Task: estimate the rev-vdW-DF2 result for As2O2Te [R3m].
Answer: volume 17.1 Å³/atom

Task: estimate the PBE+U result for Ca2Ni2Ta3O10 [Fmm2].
Answer: volume 12.6 Å³/atom

Q: What does PBE+U give for EuCu₈Si₄ [I4/m, tetragonal]?
A: The volume is 15.5 Å³/atom.

Task: estimate the PBE+D3(BJ) result for WMo3SeTe7 [Pm] (+1% uniaxial strain along [100]).
Answer: volume 23.9 Å³/atom

Q: What does r²SCAN+D3(BJ) give for gray Se (+0.5% isotropic strain within the (0001) plane)?
A: The volume is 27.2 Å³/atom.
Experiment gives unstrained Se (P3221) a volume of 27.10 Å³/atom (diffraction).

Q: What does DFT (PBE) give for V4NiSn [P4/mcc]?
A: The volume is 15.0 Å³/atom.

Q: What does rev-vdW-DF2 give for NiAs-type PtSn?
A: The volume is 21.3 Å³/atom.
In the lab, it shows a volume of 19.91 Å³/atom (diffraction).

Task: estimate the rigid-ion Morse (force field) result for SnSiO4 [Cmmm] (+1% biaxial strain in the (001) plane).
Answer: volume 10.2 Å³/atom

Task: estimate the GFN1-xTB (tight binding) result for CoNi₄Si₁₀ [R3̄m, rhombohedral] (external pressure of 9 GPa).
Answer: volume 13.6 Å³/atom

Q: What does r2SCAN meta-GGA give for CdIn₂S₄ [Fd3̄m, cubic]?
A: The volume is 23.2 Å³/atom.
Measurements on it find a volume of 22.48 Å³/atom (diffraction).

Task: estimate the optB86b-vdW result for Ni [P6₃/mmc, hexagonal] (without spin polarization).
Answer: volume 10.6 Å³/atom
Measurements on Ni (Fm-3m) find a volume of 10.94 Å³/atom (diffraction).

Task: estimate the PET-OMAD-S (machine-learned potential) result for In2CH2 [I-4m2].
Answer: volume 18.1 Å³/atom